Compound & Symmetry & experimental value & Method & Remark & Result \\
\hline
PtSnSe & Pca2$_1$ & - & r2SCAN meta-GGA & - & linear pressure coefficient of E$_g$ 23.5 meV/GPa; calculated change in band gap per unit volumetric strain -2.74 eV; calculated derivative of the smallest direct gap with respect to ln V -0.37 eV; bulk modulus (K) 117 GPa \\
C$_{16}$H$_{36}$Ag$_2$N$_8$O$_8$ & P-1 & - & r2SCAN+rVV10 & - & linear pressure coefficient of E$_g$ 121 meV/GPa; calculated change in band gap per unit volumetric strain -1.91 eV; calculated derivative of the smallest direct gap with respect to ln V -1.93 eV; bulk modulus (K) 15.8 GPa \\
LaGaO$_3$ & I4/mcm & LaGaO3 (Pnma): bulk modulus = 172 GPa (isothermal equation of state from diffraction to 2.2 GPa) & r2SCAN meta-GGA & - & linear pressure coefficient of E$_g$ -1.1 meV/GPa; calculated change in band gap per unit volumetric strain 0.21 eV; calculated derivative of the smallest direct gap with respect to ln V 0.79 eV; bulk modulus (K) 192 GPa \\
Mg$_{14}$ZnMnO$_{16}$ & Pmmm & - & r2SCAN+U & - & linear pressure coefficient of E$_g$ 23.6 meV/GPa; calculated change in band gap per unit volumetric strain -3.95 eV; d ln M/d ln V 0.05; bulk modulus (K) 167 GPa \\
Tl2Ca3O6 & Pbam & - & r2SCAN meta-GGA & - & linear pressure coefficient of E$_g$ 8.7 meV/GPa; calculated change in band gap per unit volumetric strain -0.98 eV; calculated derivative of the smallest direct gap with respect to ln V -0.98 eV; bulk modulus (K) 112 GPa \\
Cu$_2$MgSiTeSe$_3$ & Cm & - & r2SCAN meta-GGA & - & linear pressure coefficient of E$_g$ 64.9 meV/GPa; calculated change in band gap per unit volumetric strain -4.01 eV; calculated derivative of the smallest direct gap with respect to ln V -4.01 eV; bulk modulus (K) 61.8 GPa \\
IrEr7I12 & No. 148 & - & r2SCAN+rVV10 & 4f levels left out & linear pressure coefficient of E$_g$ -134 meV/GPa; calculated change in band gap per unit volumetric strain 3.02 eV; calculated derivative of the smallest direct gap with respect to ln V 2.94 eV; bulk modulus (K) 22.5 GPa \\
C$_{10}$H$_{12}$N$_6$O$_2$ & P2$_1$/c & - & r2SCAN+rVV10 & - & linear pressure coefficient of E$_g$ -165 meV/GPa; calculated change in band gap per unit volumetric strain 2.58 eV; calculated derivative of the smallest direct gap with respect to ln V 0.85 eV; bulk modulus (K) 15.6 GPa \\
PdGeTe$_3$ & C2/m & - & r2SCAN+rVV10 & - & linear pressure coefficient of E$_g$ -149 meV/GPa; calculated change in band gap per unit volumetric strain 3.11 eV; calculated derivative of the smallest direct gap with respect to ln V 2.74 eV; bulk modulus (K) 20.9 GPa \\
FeBO$_3$ & P6$_3$/mmc & FeBO3 (trigonal, R-3c): bulk modulus = 223.5 GPa (298 K, adiabatic, Hill average of single-crystal stiffnesses, Brillouin scattering) & r2SCAN+U & - & linear pressure coefficient of E$_g$ 19.7 meV/GPa; calculated change in band gap per unit volumetric strain -3.25 eV; calculated derivative of the smallest direct gap with respect to ln V -3.39 eV; d ln M/d ln V 0.09; bulk modulus (K) 165 GPa \\
C$_{24}$H$_{14}$O$_4$ & P-1 & - & r2SCAN+rVV10 & - & linear pressure coefficient of E$_g$ -66.0 meV/GPa; calculated change in band gap per unit volumetric strain 0.84 eV; calculated derivative of the smallest direct gap with respect to ln V 0.65 eV; bulk modulus (K) 12.7 GPa \\
ordered Mg$_{0.8}$Cd$_{0.2}$S & P3m1 & - & r2SCAN meta-GGA & - & linear pressure coefficient of E$_g$ 39.0 meV/GPa; calculated change in band gap per unit volumetric strain -2.33 eV; calculated derivative of the smallest direct gap with respect to ln V -2.33 eV; bulk modulus (K) 59.7 GPa \\
C11H10CrO3 & P21/m & - & r2SCAN+rVV10 & - & linear pressure coefficient of E$_g$ -81.1 meV/GPa; calculated change in band gap per unit volumetric strain 0.87 eV; calculated derivative of the smallest direct gap with respect to ln V 0.87 eV; bulk modulus (K) 10.7 GPa \\
C$_{14}$H$_{12}$F$_2$MnO$_6$ & P2$_1$/c & - & r2SCAN+rVV10 & - & linear pressure coefficient of E$_g$ -100 meV/GPa; calculated change in band gap per unit volumetric strain 1.82 eV; d ln M/d ln V 0.00; bulk modulus (K) 18.1 GPa \\
C$_6$H$_6$Li$_2$O$_6$ & C2/m & - & r2SCAN+rVV10 & - & linear pressure coefficient of E$_g$ -15.5 meV/GPa; calculated change in band gap per unit volumetric strain 0.54 eV; calculated derivative of the smallest direct gap with respect to ln V 0.50 eV; bulk modulus (K) 34.8 GPa \\
BaAl2O4 & Pnma & - & r2SCAN meta-GGA & - & linear pressure coefficient of E$_g$ 33.7 meV/GPa; calculated change in band gap per unit volumetric strain -4.28 eV; calculated derivative of the smallest direct gap with respect to ln V -4.27 eV; bulk modulus (K) 127 GPa \\
Ra$_2$InO$_3$Cl & P4/nmm & - & r2SCAN meta-GGA & - & linear pressure coefficient of E$_g$ 55.7 meV/GPa; calculated change in band gap per unit volumetric strain -3.61 eV; calculated derivative of the smallest direct gap with respect to ln V -4.46 eV; bulk modulus (K) 64.8 GPa \\
Y4Se7S & P1 & - & r2SCAN meta-GGA & - & linear pressure coefficient of E$_g$ -67.7 meV/GPa; calculated change in band gap per unit volumetric strain 5.05 eV; calculated derivative of the smallest direct gap with respect to ln V 2.99 eV; bulk modulus (K) 74.6 GPa \\
(NH4)2Mo4O13 & P-1 & - & r2SCAN+rVV10 & - & linear pressure coefficient of E$_g$ -8.5 meV/GPa; calculated change in band gap per unit volumetric strain 0.29 eV; calculated derivative of the smallest direct gap with respect to ln V 0.25 eV; bulk modulus (K) 33.6 GPa \\
C$_{18}$H$_{28}$N$_4$O$_2$S$_2$Si & P-1 & - & r2SCAN+rVV10 & - & linear pressure coefficient of E$_g$ -74.7 meV/GPa; calculated change in band gap per unit volumetric strain 0.86 eV; calculated derivative of the smallest direct gap with respect to ln V 0.82 eV; bulk modulus (K) 11.5 GPa \\
Cs$_3$NaIrO$_6$ & R-3c & - & r2SCAN meta-GGA & - & linear pressure coefficient of E$_g$ -11.5 meV/GPa; calculated change in band gap per unit volumetric strain 0.43 eV; calculated derivative of the smallest direct gap with respect to ln V 0.26 eV; d ln M/d ln V 0.45; bulk modulus (K) 37.6 GPa \\
K2NaCo(NO2)6 & #202 & - & r2SCAN+U & - & linear pressure coefficient of E$_g$ -4.3 meV/GPa; calculated change in band gap per unit volumetric strain 0.13 eV; calculated derivative of the smallest direct gap with respect to ln V 0.07 eV; bulk modulus (K) 31.3 GPa \\
CdV2(P2O7)2 & P-1 & - & r2SCAN+U & - & linear pressure coefficient of E$_g$ -19.1 meV/GPa; calculated change in band gap per unit volumetric strain 1.42 eV; calculated derivative of the smallest direct gap with respect to ln V 1.31 eV; d ln M/d ln V 0.04; bulk modulus (K) 74.5 GPa \\
Ca2(CN2)F2 & P-3m1 & - & r2SCAN meta-GGA & - & linear pressure coefficient of E$_g$ 44.3 meV/GPa; calculated change in band gap per unit volumetric strain -3.53 eV; calculated derivative of the smallest direct gap with respect to ln V -3.53 eV; bulk modulus (K) 79.7 GPa \\
Ba$_3$V$_2$S$_7$ & P6$_3$ & - & r2SCAN+rVV10 & - & linear pressure coefficient of E$_g$ -24.9 meV/GPa; calculated change in band gap per unit volumetric strain 1.00 eV; calculated derivative of the smallest direct gap with respect to ln V 0.83 eV; d ln M/d ln V 0.09; bulk modulus (K) 40.0 GPa \\
Mg$_3$N$_2$ & Ia-3 & - & r2SCAN meta-GGA & - & linear pressure coefficient of E$_g$ 42.3 meV/GPa; calculated change in band gap per unit volumetric strain -5.04 eV; calculated derivative of the smallest direct gap with respect to ln V -5.08 eV; bulk modulus (K) 119 GPa \\
MgGa$_2$Se$_4$ & P-42m & - & r2SCAN+rVV10 & - & linear pressure coefficient of E$_g$ 69.3 meV/GPa; calculated change in band gap per unit volumetric strain -3.08 eV; calculated derivative of the smallest direct gap with respect to ln V -3.04 eV; bulk modulus (K) 44.5 GPa \\
C$_5$H$_{13}$ClN$_2$O$_2$ & P2$_1$ & - & r2SCAN+rVV10 & - & linear pressure coefficient of E$_g$ -23.8 meV/GPa; calculated change in band gap per unit volumetric strain 0.56 eV; calculated derivative of the smallest direct gap with respect to ln V 0.54 eV; bulk modulus (K) 23.4 GPa \\
Na$_2$CuAs & Cmcm & - & r2SCAN meta-GGA & - & linear pressure coefficient of E$_g$ -19.1 meV/GPa; calculated change in band gap per unit volumetric strain 0.65 eV; calculated derivative of the smallest direct gap with respect to ln V 0.10 eV; bulk modulus (K) 33.9 GPa \\
RuC$_4$O$_4$F$_6$ & P-1 & - & r2SCAN+rVV10 & - & linear pressure coefficient of E$_g$ -1.9 meV/GPa; calculated change in band gap per unit volumetric strain 0.03 eV; calculated derivative of the smallest direct gap with respect to ln V 0.01 eV; d ln M/d ln V 0.02; bulk modulus (K) 13.5 GPa \\
C$_{12}$H$_9$ClFNO$_3$ & P-1 & - & r2SCAN+rVV10 & - & linear pressure coefficient of E$_g$ -94.4 meV/GPa; calculated change in band gap per unit volumetric strain 1.22 eV; calculated derivative of the smallest direct gap with respect to ln V 0.45 eV; bulk modulus (K) 12.9 GPa \\
Pb4ScTa3O13 & R3m & - & r2SCAN meta-GGA & - & linear pressure coefficient of E$_g$ -1.4 meV/GPa; calculated change in band gap per unit volumetric strain 0.16 eV; calculated derivative of the smallest direct gap with respect to ln V 1.37 eV; bulk modulus (K) 115 GPa \\